DFT results

When undoped CdSnO3 (ilmenite, R-3) is measured, the band gap is 3.07 eV. DD-PBE0 predicts that an Ag atom occupying a Sn lattice site (Ag(Sn)) in ilmenite CdSnO3 (doped with 25% silver) has a calculated widest gap near the Fermi level of 2.021 eV, a calculated gap between filled and empty levels of 2.021 eV, a net spin moment of the cell of 1 μB and a largest spin moment on one atom of 0.265 μB.

r2SCAN gives a neutral Ag vacancy (V(Ag)) (site 1 of 2) in Ba5Ag2Sn [Fmmm] (32 atoms/cell) a density of states within about 0.4 eV of the Fermi level of 0.924 states/eV per atom.

OFR2 predicts that FeCoPd2As2 [P-4m2] (remark: doubtful) has a calculated band gap of 0.0 eV.

r2SCAN predicts that the (010) surface of Mg2CdZnSe4 [Cm] (4.2 Å film) has a surface energy of 0.4 J/m².

HSE06 predicts that the (0 1 0) facet of K2PbSSe [P2_1/m] (film 8.6 angstroms in thickness) has a surface energy of 0.1 J/m².

In experiments on ScBiO3 (C2), the volume is 13.73 Å³/atom (diffraction). HSE06 gives ScBiO3 [P2_1/c] a volume of 14 Å³ per atom.

r2SCAN predicts that KNaTiF6 [P312] has a lattice constant a of 5.631 Å and a lattice constant c of 5.373 Å.

HSE06 gives InAg8Te6 [P1] (pair in the close arrangement) a density of states within about 0.4 eV of the Fermi level of 0.221 states/eV per atom.